Simulation summary

When HfZr2TiN4 in F222 is calculated with PET-MAD-S 1.6 (machine-learned potential), the atomic volume is 11.5 Å3/atom.

We ran PW91 on NaTiO2 in R-3m, no. 166 and found that its magnetization M is 0.14 μB/atom.

We ran HSEsol on CdSnO2 in P4/nmm, no. 129 (at 2 GPa) and found that its calculated band-gap energy is 1.66 eV.

When TaNbMo2Co8 in P3m1 (+1% uniaxial strain along [1-100]) is calculated with DFT (PBEsol), the a is 4.687 Å, the unit-cell parameter c is 7.590 Å, the D_calc is 10.85 g/cc, the mean distance to the closest neighbouring atom is 2.431 Å, the shortest bond length from Mo to its first coordination sphere is 2.666 Å and the longest center-to-vertex distance in the Mo coordination polyhedron is 2.846 Å.

We ran PET-OMAD-S (machine-learned potential) on Ta3Nb3Ge2 in R32 and found that its atomic volume is 16.7 Å3/atom.

Experiment gives Al0.5In0.5N (alloy, wurtzite, P63mc) an optical gap of 2.56 eV (film, sputtered on sapphire, degenerate n-type 10^20-10^21 cm-3, Burstein-Moss shifted). When InAlN2 in Pmn21, no. 31 (at 6 GPa) is calculated with GW (G0W0 from PBE), the calculated direct band gap is 1.988 eV.

We ran DFT (PBE) on HfVCo7 in Cmme, no. 67 and found that its atomic volume is 12.1 Å3/atom.

In experiments on LaNi2P2 (I4/mmm), the band gap is 0 eV (metallic, no gap). When LaNi2P2 in I4/mmm, no. 139 is calculated with DFT-LDA, the calculated band-gap energy is 0.00 eV.